AlB2-type tantalum diboride by r2SCAN meta-GGA => heat of formation -0.68 eV atom⁻¹ [expt.: formation enthalpy -209.3 kJ/mol (hexagonal)]
lithium fluoride in Fm-3m, under uniaxial strain of +1% in the [001] direction by r2SCAN meta-GGA => strain-induced change in total energy 0.191 meV per atom, uniaxial tensile stress (negative in compression) 1.181 GPa
niningerite (magnesium monosulfide), under biaxial strain of -1% in the (001) plane by GW (G₀W₀@PBE) => theoretical smallest valence-to-conduction band gap at the same k-point 5.358 eV
C15 HfZn2 in Fd-3m, under biaxial strain of +0.8% in the (001) plane by revPBE => mean atomic volume 17.1 A^3/atom [expt.: unstrained HfZn2 (Fd-3m): volume 16.34 Å³/atom (diffraction)]
VWCS in R3m by r2SCAN meta-GGA => density of electronic states g(E) within roughly 0.2 eV on either side of the Fermi level 0.690 states/eV per atom, ⟨v_F⟩ 3.636 10⁵ m/s, intraband plasma frequency ω_p (isotropic average) 4.878 eV, ab-plane unscreened plasma frequency 5.183 eV, direction-averaged resistivity scaling figure of merit (ρ_0λ) 9.115 10⁻¹⁶ Ω m², ρλ perpendicular to the c-axis 8.035 10⁻¹⁶ Ω m²
rock-salt hafnium(IV) carbide by r2SCAN meta-GGA => ρ(300 K) 13.1 micro-ohm cm [expt.: resistivity 37 μΩ cm (298 K)]
TiPdSi in P4/nmm by DFT (PBEsol) => softest optical mode frequency at q = 0 (negative if unstable) 123.0 1/cm
CaCdC2O6 in R-3, on the lattice of CaMgC2O6 by r2SCAN meta-GGA => electron effective mass 1.03 mₑ
Li2Sn in P6_3/mmc, at the lattice parameters of Ti2Sn by DFT (PBEsol) => density of electronic states g(E) within roughly 0.2 eV on either side of the Fermi level 0.277 states/eV per atom
MgPbS2 in P4/mmm by DFT-LDA => mean atomic volume 21.5 A^3/atom
IrO2 in P42/mnm, +2.4% biaxial strain in the (001) plane, other dimensions held by BLYP => density of electronic states g(E) within roughly 0.2 eV on either side of the Fermi level 0.610 states/eV per atom, strain-induced change in total energy 18.52 meV per atom, ⟨σ_∥⟩ (tension positive) 10.70 GPa
Ga2AlAs3 in I-4m2, +2.25% strain along the [100] axis, no transverse cell relaxation by DFT (PBEsol) => electron effective mass 0.04 mₑ
LaLiGe in P63mc by DFT (PBE) (remark: doubtful) => density of electronic states g(E) within roughly 0.2 eV on either side of the Fermi level 0.124 states/eV per atom
D022 titanium trialuminide, under uniaxial strain of +0.8% in the [001] direction by EAM (force field) (remark: doubtful: it relaxed to a cell whose proportions differ from the given one's by over 8%; without LO-TO splitting) => highest Γ-point phonon frequency 381 1/cm
ordered Ge0.25Si0.75 in P3m1 by DFT (PBEsol) (remark: doubtful: the gap is so narrow that the bands may be inverted) => electron effective mass 0.27 mₑ
Nowotny–Juza lithium zinc arsenide, under biaxial strain of -3% in the (001) plane by DFT (PBEsol) => crystal density 5.006 g/cm^3, average nearest-neighbour interatomic distance 2.514 Å, shortest center-to-vertex distance in the As coordination polyhedron 2.514 Å, longest As bond length in the first coordination shell 2.514 Å, ε_zz (z normal to the (001) plane) 2.015 % [expt.: unstrained LiZnAs (zincblende, F-43m): density 4.58 g/cm³]
AlBNP in P3m1, +1% strain along the [11-20] axis, no transverse cell relaxation by DFT (PBEsol) => directionally averaged hole effective mass (harmonic mean) 0.392 mₑ, strain-induced change in total energy 1.268 meV per atom, uniaxial tensile stress (negative in compression) 3.583 GPa
rhodium aluminide in R-3m by PET-OMAD-S (machine-learned potential) => Hill shear modulus 99.10 GPa, VRH Young's modulus 253.3 GPa, C11 299.4 GPa, C12 135.8 GPa, C44 112.7 GPa, maximum zone-centre vibrational frequency of the computational cell 313.7 1/cm
columbium in Im-3m by DFT-LDA => density of electronic states g(E) within roughly 0.2 eV on either side of the Fermi level 1.438 states/eV per atom, ⟨v_F⟩ 5.859 10⁵ m/s, intraband plasma frequency ω_p (isotropic average) 9.658 eV, direction-averaged resistivity scaling figure of merit (ρ_0λ) 3.752 10⁻¹⁶ Ω m² [expt.: plasma energy 7.91 eV (from infrared Drude fit, optical), product of resistivity and mean free path 3.72 10⁻¹⁶ Ω m² (the material constant of Mayadas et al.)]
ordered Sr0.75Ca0.25O in Pm-3m by DFT (PBEsol) => speed of sound (shear waves, polycrystal) 3.670 km s⁻¹, Debye temperature Θ_D from the average sound velocity 478.7 K
delafossite CuInO2 in R-3m, at 6 GPa by DFT (PBEsol) => relative volume variation -4.422 %
body-centered cubic elemental lithium, (001) plane strained biaxially by -4.5%, remaining dimensions unchanged by DFT (PBEsol) => ρλ perpendicular to the c-axis 8.831 10⁻¹⁶ Ω m², ρλ along the c-axis 8.876 10⁻¹⁶ Ω m², strain-induced change in total energy 7.409 meV per atom, ⟨σ_∥⟩ (tension positive) -1.486 GPa
CaAl2Si2 in P-3m1 by PET-OMAD-S (machine-learned potential) => mean atomic volume 20.6 A^3/atom [expt.: volume 21.11 Å³/atom (diffraction)]
LuIn3 in Pm-3m by DFT-LDA => mean atomic volume 22.0 A^3/atom [expt.: volume 23.59 Å³/atom (diffraction)]